Within GGA-PBE, BiIn2GaO6 (R3) is found to have an elastic Debye temperature θD of 363.6 K. In3Ga2N4As (Imm2) was studied in GFN1-xTB (tight binding), where its elastic Debye temperature θD equals 243.3 K. chromium disilicide (I4/mmm) was studied in r²SCAN+rVV10, where its elastic Debye temperature θD equals 884.4 K. In the lab, CrSi2 (P6222) shows a Debye temperature of 793 K (single crystal, from elastic constants, from the single-crystal elastic constants of Nakamura). PtTe2 (P-3m1) was studied in PBE+D3(BJ), where its elastic Debye temperature θD equals 229.8 K. RbSr2AsBr2 (P-6m2) was studied in r²SCAN, where its elastic Debye temperature θD equals 192.4 K. wurtzite lithium chloride was studied in GGA-PBE, where its elastic Debye temperature θD equals 280.8 K. In the lab, LiCl (Fm-3m) shows a Debye temperature of 422 K. Pd3Ag3Sn2 (Pmm2) was studied in GGA-PBEsol, where its elastic Debye temperature θD equals 228.2 K. SrCaO2 (Pnma) was studied in rigid-ion Morse (force field), where its elastic Debye temperature θD equals 371.3 K. L12 PtNi3 (Pm-3m) was studied in GGA-PBEsol, where its elastic Debye temperature θD equals 412.0 K. KNaAl2Te4 (I422) was studied in GGA-PBEsol, where its elastic Debye temperature θD equals 187.0 K. Within GGA-PBE, TiTaRu2 (P4/mmm) is found to have an elastic Debye temperature θD of 341.0 K. Within GGA-PBEsol, In2GaSb3 (Imm2) (remark: doubtful) is found to have an elastic Debye temperature θD of 205.4 K. CdHgZnTe3 (P3m1) was studied in r²SCAN, where its elastic Debye temperature θD equals 166.0 K. cubic niobium nitride was studied in GGA-PBE, where its elastic Debye temperature θD equals 587.3 K. When it is measured, the Debye temperature is 363 K (calorimetric, heat capacity). cubic lead titanate (started as Pmmm) was studied in MACE-MPA-0 (machine-learned potential), where its elastic Debye temperature θD equals 476.2 K. Experiment gives PbTiO3 (P4mm) a Debye temperature of 337 K (polycrystal, calorimetric, specific heat). SiSn (P6_3mc) was studied in r²SCAN, where its elastic Debye temperature θD equals 337.2 K. Within MACE-MPA-0 (machine-learned potential), monoclinic hafnium oxide (P2_1/c) is found to have an elastic Debye temperature θD of 446.3 K. Experimentally, it has a Debye temperature of 484 K (polycrystal, from elastic constants, from sonic-resonance elastic moduli). Within GGA-PBEsol, InAlO3 (R-3c) is found to have an elastic Debye temperature θD of 538.5 K. Within PBE+D3(BJ), AlB2N2P (Cm) is found to have an elastic Debye temperature θD of 653.9 K. Within DFT-LDA, Sn2GePb2 (Imm2) is found to have an elastic Debye temperature θD of 177.7 K. Ga3In2Sb5 (Imm2) was studied in PET-MAD-S 1.6 (machine-learned potential), where its elastic Debye temperature θD equals 222.8 K. Within GGA-PBEsol, B2 FeCo (Pm-3m) is found to have an elastic Debye temperature θD of 504.6 K. Within MACE-MPA-0 (machine-learned potential), CoCd3O4 (Pm) is found to have an elastic Debye temperature θD of 249.8 K. Within GGA-PBEsol, GeCuPF (P4/mmm) (on the lattice of SnCuPF) is found to have an elastic Debye temperature θD of 338.0 K.